Zr3AlC2 MAX phase (P6_3/mmc, hexagonal), point defect O_C, 25% O doping by r2SCAN-L => D(E) averaged from about 0.4 eV below to about 0.4 eV above E_F 0.367 states/eV per atom
CdHgS2 (R-3m), Au substituting for Hg, 1 in 7 by DFT (LDA) (remark: doubtful) => net magnetic moment of the simulation cell (spin only) 0.000 μ_B, maximum spin magnetic moment on a single atom 0.000 μ_B
Hf1 S3 Se3 Ti1 Zr1 (R3, rhombohedral) by HSE06+D3 => V/N 23.2 A^3/atom
Ag3AuSe2 (I4132), Pb substituting for Au, 1 in 4 by hybrid DFT (HSE06) => theoretical largest eigenvalue gap in the neighborhood of the Fermi level 0.534 eV, theoretical energy gap between occupied and unoccupied states 0.000 eV [experiment: undoped Ag3AuSe2 (I4132): band gap = 0.9 eV (powder, diffuse reflectance)]